Calculated properties

formula & space group & case & theory & remark & result & experiment \\
\hline
CaCoGe₂Ni & I4̄m2, No. 119 & ε_biax = -3% in the (001) plane & DFT-PBEsol & - & calculated bandgap energy 0.00 eV & - \\
Si2C3 & Imm2 & at 1 GPa & r²SCAN+rVV10 & - & calculated bandgap energy 0.00 eV & - \\
BaPb₂Rh₃ & P6/mmm, No. 191 & constrained to the BaRh₃Sn₂ lattice & DFT-HSE06 & - & DOS within ~0.2 eV of E_F 0.244 states/eV per atom & - \\
V2TiZr2N5 & R3m & - & MACE-MPA-0 (machine-learned potential) & - & enthalpy of formation -1.40 eV atom⁻¹ & - \\
La2AsBi & R-3m & - & DFT-PBEsol & - & atomic volume 31.7 Å³/atom & - \\
C₁₀H₁₀O₄S₂ & P1̄, No. 2 & under 8 GPa pressure & rVV10 & - & hole effective mass m_h* harmonically averaged over directions 1.032 m₀ & - \\
carbon diselenide (CSe₂) & P4₂/mnm, No. 136 & under 4.5 GPa pressure & DFT-HSE06 & - & calculated minimum direct energy gap 2.102 eV & - \\
spinel nickel orthogermanate & - & -3% [110] uniaxial strain & PBEsol+DMFT & - & calculated bandgap energy 4.05 eV & - \\
TaPd5Zn4 & P4/mmm & - & DFT-HSE06 & - & enthalpy of formation -0.65 eV atom⁻¹ & - \\
CdCrIO₆ & P3̄1c, No. 163 & spin-restricted & DFT-r2SCAN & - & unit cell dimension a 5.143 Å; c-axis lattice parameter 9.573 Å; crystallographic density D_x 5.866 g/cm^3; mean nearest-neighbour distance 1.955 Å & - \\
Si₄Zr₅ & R3̄m, No. 166 & (0001) plane strained biaxially by +2.25%, remaining dimensions unchanged & DFT-PBEsol & - & DOS within ~0.2 eV of E_F 0.376 states/eV per atom; mean biaxial stress (tension positive) 5.156 GPa & - \\
elemental fluorine (F) & I4/m, No. 87 & - & HSE06+D3 & - & calculated minimum direct energy gap 6.667 eV & - \\
MoS₈Sn₂Zr & C2/m, No. 12 & +1.2% [100] uniaxial strain & AM05 & - & DOS within ~0.4 eV of E_F 0.469 states/eV per atom & - \\
SSe₉Sn₃V₂ & P3m1, No. 156 & constrained to the Ta₂Sn₃SSe₉ lattice & r²SCAN+rVV10 & - & calculated bandgap energy 0.00 eV & - \\
Fe₄Ni₂Pt₃ & C2/m, No. 12 & - & DFT-PBEsol & - & magnetic moment per atom 1.48 μB per atom & - \\
Ag₃Co₂Ni & P3m1, No. 156 & (0001) plane strained biaxially by +2%, remaining dimensions unchanged & DFT-r2SCAN & - & magnetic moment per atom 0.75 μB per atom & - \\
Cu₄GeS₆Si & P1, No. 1 & - & DFT-PBEsol & - & atomic volume 17.5 Å³/atom & - \\
uranium diarsenide (UAs₂) & Pnma, No. 62 & - & v2-sregTM & - & magnetic moment per atom 0.67 μB per atom & - \\
F₈K₆Sr & R3̄, No. 148 & - & PET-MAD-S 1.6 (machine-learned potential) & - & enthalpy of formation -3.11 eV atom⁻¹ & - \\
Co4PdCu & P-6 & - & DFT-r2SCAN & - & lowest zone-center optical phonon frequency (negative if imaginary) 131.6 cm⁻¹ & - \\
elemental selenium (Se) & C222₁, No. 20 & - & DFT (LDA) & doubtful: it relaxed to a cell whose proportions differ from the given one's by over 8% & atomic volume 24.6 Å³/atom & Se (P21/c): volume 30.28 Å³/atom (diffraction) \\
B4P2AsSb & P3m1 & - & GFN1-xTB (tight binding) & - & shear modulus (VRH average) 117.3 GPa; Young's modulus (Voigt–Reuss–Hill average) 279.7 GPa; elastic constant C11 328.0 GPa; elastic constant C12 73.05 GPa; elastic constant C13 45.34 GPa; elastic constant C33 379.4 GPa & - \\
Ti2Mn2Ni2GaAl & P-4m2 & - & DFT-PBEsol & - & lowest zone-center optical phonon frequency (negative if imaginary) 158.0 cm⁻¹ & - \\
Cr5Al2CN2 & R-3m & no spin & DFT (LDA) & - & DOS within ~0.4 eV of E_F 1.062 states/eV per atom & - \\
barium hexafluoronickelate(IV) (BaNiF₆) & R3̄m, No. 166 & - & SevenNet-l3i5 (machine-learned potential) & - & atomic volume 14.1 Å³/atom & - \\
Ni₂SbZr & P6₃/mmc, No. 194 & - & DFT-r2SCAN & - & unit cell dimension a 4.196 Å; c-axis lattice parameter 8.292 Å; crystallographic density D_x 8.679 g/cm^3; mean nearest-neighbour distance 2.597 Å & - \\
OZr₂ & P3̄m1, No. 164 & - & DFT-PBEsol & - & atomic volume 15.7 Å³/atom & - \\
face-centered cubic zirconium & - & - & rVV10 & - & elastic constant C33 115.5 GPa; elastic constant C44 50.88 GPa; ν_VRH 0.341; isotropic aggregate V_P 4.608 km s⁻¹; transverse wave speed c_T in a polycrystalline solid 2.262 km s⁻¹; elastic Debye temperature θ_D 264.1 K & Zr (P63/mmc): longitudinal speed of sound 4.7 km/s, transverse speed of sound 2.25 km/s (polycrystal, 293 K), Debye temperature 291 K (compiled low-temperature limit); Zr (α, hcp, P63/mmc): Poisson's ratio 0.33 (polycrystal) \\
CZn₄ & Pm3̄m, No. 221 & - & PET-OMAD-S (machine-learned potential) & - & shear modulus (VRH average) 8.81 GPa; Young's modulus (Voigt–Reuss–Hill average) 25.65 GPa; elastic constant C11 98.25 GPa; elastic constant C12 92.88 GPa; elastic constant C44 18.42 GPa; ν_VRH 0.455 & - \\
rokühnite (Cl₂FeH₄O₂) & - & +1.5% [001] uniaxial strain & DFT-r2SCAN & - & longest Fe–neighbour distance in the first coordination sphere 2.067 Å; average strain perpendicular to the loading direction -0.241 % & - \\
CaSc₂Zn₆ & P6/mmm, No. 191 & - & DFT-PBEsol & - & enthalpy of formation -0.31 eV atom⁻¹ & - \\
Mg₂O₈Sb₂Sr & R3̄, No. 148 & (0001) plane strained biaxially by +2.25%, remaining dimensions unchanged & DFT-r2SCAN & - & hole effective mass m_h* harmonically averaged over directions 2.938 m₀; total energy per atom referenced to zero strain 8.658 meV per atom; mean biaxial stress (tension positive) 4.792 GPa & - \\